{"formula": "HoFeTl", "sg": "Pnma", "xc": "DFT-PBE", "volume [Å³ per atom]": 22}
{"formula": "BiAlS3", "sg": "R3c", "case": "at 0.5 GPa", "xc": "PET-OMat-S (machine-learned potential)", "volume [Å³ per atom]": 22}
{"formula": "MoZrSiGe", "sg": "Pmmm", "case": "P = 3 GPa", "xc": "DFT-PBEsol", "volume [Å³ per atom]": 16}
{"formula": "ordered AlAs0.8Sb0.2", "sg": "I-4m2", "case": "-0.5% isotropic strain within the (001) plane", "xc": "DFT-PBEsol", "volume [Å³ per atom]": 24}
{"formula": "ordered Ga0.75Al0.25Sb", "sg": "Cm", "xc": "MACE-MPA-0 (machine-learned potential)", "volume [Å³ per atom]": 30}
{"formula": "SnTiPb2O6", "sg": "Pmm2", "case": "P = 8 GPa", "xc": "MACE-MPA-0 (machine-learned potential)", "volume [Å³ per atom]": 13}
{"formula": "InGaAlSb3", "sg": "P1", "case": "Cm order with 71% unlike pairs", "xc": "PET-OMat-S (machine-learned potential)", "volume [Å³ per atom]": 32}
{"formula": "SnHg2NiLi4", "sg": "R3m", "case": "+0.8% axial strain in the [0001] direction", "xc": "DFT-PBEsol", "volume [Å³ per atom]": 16}
{"formula": "Ti3Mo3Al2C4", "sg": "P3m1", "case": "+2% biaxial strain in the (10-10) plane", "xc": "DFT-PBE", "volume [Å³ per atom]": 13}
{"formula": "ScGdO3", "sg": "Pnma", "case": "+3% isotropic strain within the (001) plane", "xc": "rigid-ion Morse (force field)", "volume [Å³ per atom]": 13, "experiment": "unstrained ScGdO3 (Pnma): volume = 12.47 Å³/atom (diffraction)"}
{"formula": "ordered Ga0.2Al0.8P", "sg": "R3m", "case": "+1% isotropic strain within the (0001) plane", "xc": "GFN1-xTB (tight binding)", "volume [Å³ per atom]": 22}
{"formula": "Al5InAs6", "sg": "P3m1", "xc": "DFT-PBEsol", "volume [Å³ per atom]": 24}
{"formula": "B2 ZrCu", "case": "+1.5% isotropic strain within the (111) plane", "xc": "DFT-PBE", "volume [Å³ per atom]": 18}
{"formula": "Pb2AsNbO6", "sg": "Pmm2", "xc": "DFT-PBE", "volume [Å³ per atom]": 16}
{"formula": "TaScPb2O6", "sg": "Amm2", "xc": "RPBE", "volume [Å³ per atom]": 15}
{"formula": "ordered InP0.5As0.5", "sg": "Pmn2_1", "xc": "GFN1-xTB (tight binding)", "volume [Å³ per atom]": 27}